DFT results

At the DFT (LDA) level, Cr2AlGaO6 (R3) (remark: not the ground state) shows a computed band gap of 1.15 eV. Experiment gives Ba2CaWO6 (I4/m) an optical gap of 3.6 eV (at room temperature, from the onset of optical absorption). At the DFT-PBE level, Ba₂CaWO₆ (barium calcium tungstate) (I4/m) shows a computed band gap of 2.89 eV. According to PBEsol0, tantalum niobium vanadium oxide (TaNb₂VO₁₀) (Pm) (P = 6 GPa) has a computed band gap of 2.91 eV. According to DFT (r2SCAN), Ag2Al3 (P-3m1) (-3% uniaxial strain along [0001]) has a computed band gap of 0.00 eV. Measurements on unstrained Si3N4 (amorphous) find a band gap of 5.0 eV (stoichiometric). At the HSE06@PBE level, willemite-II silicon nitride (uniaxially strained by +0.8% along [001]) shows a computed band gap of 5.50 eV. At the DFT-PBE level, MoWS2Te2 (P-6m2) (-1.5% biaxial strain in the (0001) plane) shows a computed band gap of 0.00 eV. According to DFT-PBE, In₆NP₃Sb₂ (P3m1) (uniaxially strained by -2.4% along [1-100]) has a computed band gap of 0.00 eV. At the hybrid DFT (HSE06) level, hafnium zirconium tin selenide (HfZrSnSe₆) (P3m1) shows a computed band gap of 0.97 eV.